Computed values

Compound; Symmetry; System; Functional; Remark; Average volume per atom [Å³/atom]; lab value
AuTeI; P21/c; -; optB88-vdW; -; 33.6; volume 32.36 Å³/atom (diffraction)
FeNiB2; Pmn2_1, orthorhombic; -; CHGNet 0.3.0 (machine-learned potential); -; 8.0; -
NaCO2; P21/c; -; DFT-PBEsol; -; 11.9; volume 11.71 Å³/atom (140 K, diffraction)
Na2MoO4; Fd-3m; +0.5% uniaxial strain along [001]; LAK; -; 13.2; unstrained Na2MoO4 (Fd-3m): volume 13.50 Å³/atom (298 K, diffraction)
RbLiFBr; R3m; -; SevenNet-l3i5+D3(BJ) (machine-learned potential); -; 21.7; -
Ag3In4; I4/mmm; -; DFT-r2SCAN; -; 22.0; -
ordered Sc0.75In0.25N; Pm-3m, cubic; -; WC; -; 11.7; -
TiO2; Fd-3m, cubic; -; DFT-PBE; -; 24.6; TiO2 (P42/mnm): volume 10.39 Å³/atom (diffraction)
Ba2TiSnO6; Pmm2, orthorhombic; under uniaxial strain of -1.6% in the [001] direction; rigid-ion Morse (force field); doubtful; 13.4; -
Dy2V5Rh3; Ibam, orthorhombic; -; DFT-PBE; -; 17.8; -
MgZn2O3; Cm; -; DFT-PBE; -; 12.3; -
MgScGaO4; R3m, rhombohedral; biaxially strained by +0.8% in the (0001) plane; PET-OMAD-S (machine-learned potential); -; 11.3; -
cuprostibite (Cu2Sb); -; -; rVV10; -; 17.2; volume 16.28 Å³/atom (diffraction)
Y2ZrO5; C2/c, monoclinic; biaxially strained by +2.25% in the (001) plane; DFT-PBE; -; 14.8; -
AlB5N6; R3, rhombohedral; 6 GPa; GFN1-xTB (tight binding); -; 6.6; -
Mg5Co9P7; P-6; -2% uniaxial strain along [0001]; DFT-PBE; doubtful: the cell isn't fully relaxed; 12.6; -
CaCu5-type GdCu5; -; -; DFT-PBEsol; -; 14.4; volume 14.96 Å³/atom (diffraction)
ordered PbHf0.5Ti0.5O3; Fm-3m, cubic; biaxially strained by +1.5% in the (001) plane; SevenNet-l3i5 (machine-learned potential); -; 13.6; -
Mo6PtAl; P-4m2, tetragonal; -; DFT-PBEsol; -; 15.1; -
ordered Hf0.25Zr0.25Ti0.5Si0.5Ge0.5; Pm, monoclinic; biaxially strained by -3% in the (100) plane; MACE-MPA-0 (machine-learned potential); -; 16.2; -
MgLiBi; F-43m, cubic; -; DFT-PBE; -; 24.1; -
ordered RuGe0.5Si0.5; P2_1, monoclinic; under uniaxial strain of -1.6% in the [010] direction; MACE-MPA-0 (machine-learned potential); -; 13.9; -
Mn6AuGaC2; P4/mmm, tetragonal; -; MACE-MPA-0 (machine-learned potential); -; 12.0; -
InGa2BN4; P3m1, trigonal; 4 GPa; DFT-r2SCAN; -; 10.8; -